We ran GGA-PBEsol on GaCuSO in R3m and found that its energy of formation is -0.7 eV per atom. When La₄Tl₂O in I4/mmm is calculated with GGA-PBEsol, the energy of formation is -1.1 eV per atom. We ran r²SCAN on Sc₄Co₂PdZn in R3̄m (FM state) (remark: doubtful: it includes the strain energy of another functional's geometry) and found that its energy of formation is -0.5 eV per atom. In the lab, Zr5Al4 (P63/mcm) shows a formation enthalpy of -468 kJ/mol (Knudsen effusion). When Zr₅Al₄ in P6₃/mcm is calculated with r²SCAN+D3(BJ)-ATM, the energy of formation is -0.5 eV per atom. When LiScPb2O6 in R3 is calculated with GGA-PBEsol, the energy of formation is -1.8 eV per atom. When a free-standing 2D crystal of NbMoTe₄ is calculated with LDA (remark: doubtful: it includes the strain energy of another functional's geometry), the energy of formation is -0.3 eV per atom. Experimentally, CrAl3 (phase not stated) has a formation enthalpy of -12 kcal/mol (298 K). When CrAl₃ in I4/mmm is calculated with HSE (remark: not the ground state), the energy of formation is -0.1 eV per atom. We ran LDA on SrPb₂SnTe₃S in Pm (remark: doubtful: it includes the strain energy of another functional's geometry) and found that its energy of formation is -0.8 eV per atom. We ran r²SCAN on TaNb₃Pd₂Si₄ in Cm and found that its energy of formation is -0.7 eV per atom. When NaLaSn₂O₆ in P4/mmm is calculated with r²SCAN, the energy of formation is -2.4 eV per atom. When LaTiO₃ (lanthanum titanium trioxide) in P6₃/mmc is calculated with MS-PBEl (remark: doubtful: it includes the strain energy of another functional's geometry), the energy of formation is -3.1 eV per atom. We ran LDA on Mg₂Pt₄AlGa₃ in C2 (remark: doubtful: it includes the strain energy of another functional's geometry) and found that its energy of formation is -0.7 eV per atom. We ran HSE on CuAlSTe in Ama2 and found that its energy of formation is -0.6 eV per atom. When CoW3 in Fm-3m is calculated with GGA-PBEsol, the energy of formation is 0.2 eV per atom. When ScBi3Sb2S9 in P3m1 is calculated with vdW-DF-C09 (remark: doubtful: it includes the strain energy of another functional's geometry), the energy of formation is -0.8 eV per atom. When GePbC in P3̄m1 is calculated with rev-vdW-DF2, the energy of formation is 0.9 eV per atom. We ran r²SCAN on ScTi2Fe3 in P4/mmm (remark: doubtful: it includes the strain energy of another functional's geometry) and found that its energy of formation is -0.1 eV per atom. We ran r²SCAN on Mn₁₅Co in Cmmm (remark: doubtful) and found that its energy of formation is 0.0 eV per atom. When Co₃Ga₂In₂ in R3̄m is calculated with r²SCAN, the energy of formation is 0.1 eV per atom. We ran HSE on MgSc₂TiO in P4/mmm (remark: doubtful: it includes the strain energy of another functional's geometry) and found that its energy of formation is -1.1 eV per atom. When AuCrTe₂ in Cm is calculated with N12 (remark: not the ground state; doubtful: it includes the strain energy of another functional's geometry), the energy of formation is 0.0 eV per atom. We ran PET-OMat-S (machine-learned potential) on Ti6MnSb2 in P-62m and found that its energy of formation is -0.4 eV per atom. When Nb₂MoReS₈ in P3m1 is calculated with HSE (remark: doubtful: it includes the strain energy of another functional's geometry), the energy of formation is -0.9 eV per atom. We ran r²SCAN+SOC on In2GaBAs4 in I-42m and found that its energy of formation is -0.2 eV per atom.